Computed values

crystal, symmetry, case, method, remark, result, experimental value
ilmenite-type VCuO3, "R-3, no. 148", -, r2SCAN, -, calculated direct band gap 0.751 eV, -
Ta2NiCl12, "P-1, no. 2", -, HSE06, -, net spin moment 0.13 Bohr magnetons per atom, -
AlHg2LiSe4, "I-42m, no. 121", -, PET-OMat-S (machine-learned potential), -, c44 23.34 GPa; isotropic Poisson ratio (VRH) 0.315; polycrystalline longitudinal elastic wave velocity v_l 3.204 km s⁻¹; shear sound speed (polycrystalline) 1.664 km s⁻¹; elastic Debye temperature θ_D 184.6 K, -
Ga3AlN3Sb, Pm, -, PBEsol, -, ΔH_f -0.36 eV per atom, -
Ta2O5, "P-1, no. 2", -, r2SCAN+D3(BJ), -, electron band mass 1.24 mₑ, -
C7H7Cl2CuN7, "P-1, no. 2", at a pressure of 3 GPa, r2SCAN+D3(BJ), -, mean atomic volume 10.1 Å³/atom, "C7H7Cl2CuN7 (P-1) at ambient pressure: volume 12.40 Å³/atom (173 K, diffraction)"
SnNi2Sr2Si3, "Cm, no. 8", -0.75% strain applied along the [100] axis, r2SCAN, -, mean atomic volume 19.7 Å³/atom, -
MnCo2PtNi4, P4/mmm, -, PBEsol, -, polycrystalline longitudinal elastic wave velocity v_l 5.599 km s⁻¹; shear sound speed (polycrystalline) 3.047 km s⁻¹; elastic Debye temperature θ_D 451.8 K, -
CuGa4AlTe8, P-42m, +3% uniaxial strain along [001], PBEsol, -, median optical transition energy 3.085 eV; E_strain 3.070 meV/atom; uniaxial tensile stress (negative in compression) 1.149 GPa, -
ScAgS2, "P3m1, no. 156", -, PET-OMat-S (machine-learned potential), without LO-TO splitting, highest-frequency Γ mode without LO–TO splitting 341 cm⁻¹, -
Mn2BaGe2, "I4/mmm, no. 139", biaxially strained by +1% in the (001) plane, r2SCAN, -, net spin moment 1.22 Bohr magnetons per atom, -
In2B6N5P3, P3m1, -, r2SCAN, -, mean atomic volume 10.5 Å³/atom, -
Ni2PdLu3, "P4/mmm, no. 123", biaxially strained by -2% in the (100) plane, r2SCAN+rVV10, -, density of states within about 0.2 eV of the Fermi energy 0.556 states/eV per atom; E_strain 8.142 meV/atom; mean in-plane stress σ_∥ (positive = tensile) -3.694 GPa, -
NbYSe4, "I41/a, no. 88", -, HSE06, -, calculated band gap 1.15 eV, -
GaAlHf6N2, "Amm2, no. 38", +1.6% strain applied along the [001] axis, PET-OMat-S (machine-learned potential), -, E_strain 2.029 meV/atom; uniaxial tensile stress (negative in compression) 2.319 GPa, -
TaCuLi2Se2S2, "Fmm2, no. 42", -, evGW@r2SCAN, -, calculated direct band gap 2.677 eV, -